Computed values

compound & symmetry & system & theory & remark & DOS within ~0.2 eV of E$_F$ [states/eV per atom] & DOS spin polarization near E$_F$ [%] & largest local spin magnetic moment μ$_{spin}$ [Bohr magnetons] & strain energy [meV per atom] & mean in-plane stress (negative in compression) [GPa] & experiment \\
\hline
KFeSe$_2$ & C2/c & (001) in-plane biaxial strain of +3%, no out-of-plane cell relaxation & GGA-PBE & not the ground state & 0.444 & 65.06 & 2.499 & 4.720 & 0.900 & unstrained KFeSe2 (C2/c): ordered moment 3 μB (powder, for Fe, neutron diffraction) \\